{"formula": "In2Al2NSb3", "sg": "#25", "xc": "rMS-RPBEl", "energy of formation [eV per atom]": 0.06}
{"formula": "Rb2SeBr4", "sg": "#139", "xc": "PBEsol", "energy of formation [eV per atom]": -1.21}
{"formula": "SnTiGe2Te2", "sg": "#99", "xc": "PBEsol", "lattice constant a [Å]": 3.835, "lattice constant c [Å]": 8.921, "density [g/cm³]": 7.175, "mean distance to the nearest neighbour [Å]": 2.856, "shortest distance from Sn to its first shell of neighbours [Å]": 3.011, "longest distance from Sn to its first shell of neighbours [Å]": 3.112}
{"formula": "FePTe", "sg": "P21/c", "case": "on the lattice of FeAsTe", "xc": "PBE0", "lowest optical phonon at the zone centre (negative if imaginary) [cm⁻¹]": 114.0}
{"formula": "Ba2BiSbO6", "sg": "C2/m", "case": "+3% uniaxial strain along [100], other dimensions held", "xc": "rVV10", "energy relative to the unstrained cell [meV/atom]": 8.435, "uniaxial stress, positive in tension [GPa]": 5.557}
{"formula": "PtNiTe4", "sg": "P2/m", "xc": "vdW-DF-C09", "volume [Å³ per atom]": 23.8}
{"formula": "La2TiNbGe2", "sg": "#115", "case": "+2% biaxial strain in the (001) plane", "xc": "PBEsol", "remark": "without LO-TO splitting", "top optical phonon [cm⁻¹]": 243}
{"formula": "TaMo2CN2", "sg": "#8", "xc": "PBEsol", "resistivity at 300 K [μΩ cm]": 21.4}
{"formula": "CaCu3B2", "sg": "#191", "xc": "WC", "density of states within about 0.2 eV of the Fermi level [states/eV per atom]": 0.539}
{"formula": "SrNiH6", "sg": "R-3m", "xc": "r²SCAN", "hole mass (harmonic mean over directions) [m_e]": 0.536}
{"formula": "Co3NiMn4", "sg": "#229", "xc": "PBEsol", "energy of mixing from NiMn and CoMn in the Pm-3m structure [meV/atom]": 9.471, "Poisson's ratio (Hill average)": 0.274, "longitudinal speed of sound in a polycrystal [km/s]": 6.407, "transverse speed of sound in a polycrystal [km/s]": 3.573, "elastic Debye temperature [K]": 527.7}
{"formula": "Fr2K2OBr2", "sg": "#139", "case": "on the lattice of Fr2K2OI2", "xc": "r²SCAN", "mean distance to the nearest neighbour [Å]": 3.006, "mean distance from the Br site to its 9 nearest neighbours [Å]": 3.847}
{"formula": "AlPS4 (aluminum thiophosphate)", "sg": "#82", "case": "-2% biaxial strain in the (001) plane", "xc": "PBEsol", "theoretical smallest direct gap [eV]": 2.491}
{"formula": "Ba2IrCu", "sg": "R3m", "case": "-1.5% biaxial strain in the (0001) plane", "xc": "PBEsol", "volume [Å³ per atom]": 32.7}
{"formula": "Ti4CN3", "sg": "P-3m1", "xc": "r²SCAN", "volume [Å³ per atom]": 9.7}
{"formula": "Mn3Pt", "sg": "Pm-3m", "case": "+1% biaxial strain in the (110) plane", "experimental value": "Mn3Pt (Pm-3m): ordered moment = 3 μB (for Mn, give or take 0.3, at 77 K, by neutron diffraction, on a powder)", "xc": "WC", "density of states within about 0.2 eV of the Fermi level [states/eV per atom]": 1.208, "mean Fermi velocity [10⁵ m/s]": 3.474, "spin polarisation near the Fermi level [%]": 16.09, "largest spin moment on one atom [μB]": 0.666}